Computed values

Formula	Space group	System	Functional	Remark	Calculated bandgap energy [eV]	observed
AgCuS	Ima2	-	HSE06+D3(BJ)	-	1.13	AgCuS (room-temperature orthorhombic (beta), Cmc21): band gap = 0.9 eV (optical diffuse reflectance)
Pd2Ge	No. 194	-	HSE06	-	0.00	-
CaBi2S4	R-3m	-	N12-SX	-	2.03	-
Ru3CoCu6Al2	No. 8	under uniaxial strain of +4.5% in the [010] direction	HSE06	-	0.00	-
Hf4C2AsS	No. 187	under uniaxial strain of +1% in the [0001] direction, other dimensions fixed	SCAN+rVV10	-	0.00	-
C7H4Br2O	P21/m	+3% biaxial strain in the (010) plane, other dimensions held	DD-RSH-CAM	-	4.28	-
SrGeSe2	No. 26	-	HSE06	-	1.19	-
Pb2HfSnO6	No. 225	-	HISS	-	4.30	-
Fe3PdPtNi7	Pmmm	-	HSE12s	doubtful: the cell isn't fully relaxed	0.00	-
YGaB2O6	No. 148	-	HSE12s	-	7.39	-
Nb5WCo4	No. 123	under uniaxial strain of +1.5% in the [001] direction	HSE06	-	0.00	-
Mg2Pb3Se3S2	Imm2	+1.5% uniaxial strain along [100]	M06-HF	-	5.83	-
Nb3TeI7	No. 156	under uniaxial strain of +1.6% in the [11-20] direction	HSE06+D3(BJ)	-	1.19	-
Sn3Si6C	No. 44	(001) in-plane biaxial strain of +1%	PBEsol	-	0.00	-
YAuO2	No. 194	under uniaxial strain of +1.5% in the [11-20] direction	LDA	-	2.52	-
Mo3C2	No. 63	-	rev-vdW-DF2	-	0.00	Mo3C2 (complex hexagonal, P63/mmc): band gap = 0 eV (a metal, no gap)
BaAg2Pd	Cmcm	+1.6% biaxial strain in the (100) plane	HSE06	-	0.00	-
LaCrO3	No. 62	-	HSE06	not the ground state	3.61	band gap = 3.21 eV (powder)
Ge2SSe	Pmn21	-	HSE06@PBE	-	1.47	Ge2SSe (alloy, Pnma): band gap = 1.38 eV (polarised absorption and photoreflectance)
Hf4ZrSe8Te2	No. 156	under an applied pressure of 2 GPa	rev-vdW-DF2	-	0.00	-
Sr2CoSbO6	No. 87	-	HSE06	not the ground state; doubtful: the run may have ended in a false, metastable or unconverged electronic or spin state	2.32	-
Cu6SnO8	Fm-3m	-	BLYP	-	0.00	-
InAl4AsSb4	No. 82	under an applied pressure of 1 GPa	HSE06	-	1.80	-
SnGe5Se6	P2/m	-	r2SCAN	-	0.00	-